{"formula": "Co3Be2P", "sg": "P212121", "xc": "r2SCAN meta-GGA", "largest atomic moment [μB]": 1.07, "magnetisation [T]": 0.44, "size of the spin polarisation at Fermi level [%]": 41, "lead of parallel spins over the best other order [meV per magnetic atom]": 18}
{"formula": "hexagonal AgBiTe2", "sg": "P63mc", "case": "non-spin-polarized", "xc": "r2SCAN+rVV10", "formation energy [eV per atom]": -0.17}
{"formula": "orthorhombic K2ZrS3", "sg": "Cmc21", "xc": "DFT (PBE)", "formation energy [eV per atom]": -1.51}
{"formula": "tetragonal K2C2", "sg": "I41/acd", "xc": "r2SCAN meta-GGA", "formation energy [eV per atom]": 0.14}
{"formula": "α-VO(SO4)", "sg": "P4/n", "xc": "r2SCAN+U fit to orders, mean field", "mean-field Curie temperature by the fit to orders [K]": 9}
{"formula": "C1b MnCoSb", "measured": "saturation moment per atom 1.4 μB (C1b)", "xc": "r2SCAN meta-GGA", "largest atomic moment [μB]": 3.68, "magnetisation [T]": 0.73, "size of the spin polarisation at Fermi level [%]": 68, "lead of parallel spins over the best other order [meV per magnetic atom]": 25}
{"formula": "CoMnO(PO4)", "sg": "C2/c", "xc": "a study of an altermagnet's splitting in HSE06 (with r2SCAN+rVV10's k-mesh correction)", "remark": "from a coarse k-mesh", "mean altermagnetic splitting in HSE06 [eV]": 0.061}
{"formula": "monoclinic Co2(PO4)F", "sg": "C2/m", "xc": "r2SCAN+U", "formation energy [eV per atom]": -2.07}
{"formula": "rhombohedral K4Au7Ge2", "sg": "R-3m", "measured": "volume 25.47 Å³/atom (diffraction)", "xc": "r2SCAN meta-GGA", "volume [Å³ per atom]": 26.4}
{"formula": "cubic TiNbVMo", "sg": "F-43m", "xc": "DFT (PBE)", "density [g/cm³]": 7.40, "energy above competing phases [meV/atom]": 53, "cohesive energy [eV/atom]": 6.01, "states at Fermi level [per eV per atom]": 1.14}
{"formula": "orthorhombic NiO(OH)", "sg": "Fdd2", "xc": "r2SCAN meta-GGA", "largest atomic moment [μB]": 1.05, "magnetisation [T]": 0.40, "size of the spin polarisation at Fermi level [%]": 100, "lead of parallel spins over the best other order [meV per magnetic atom]": 40.1}
{"formula": "BN", "sg": "F-43m", "case": "compare: structure", "xc": "LDA against the same structure", "energy in LDA above the lower structure in its try's report [meV per atom]": -61}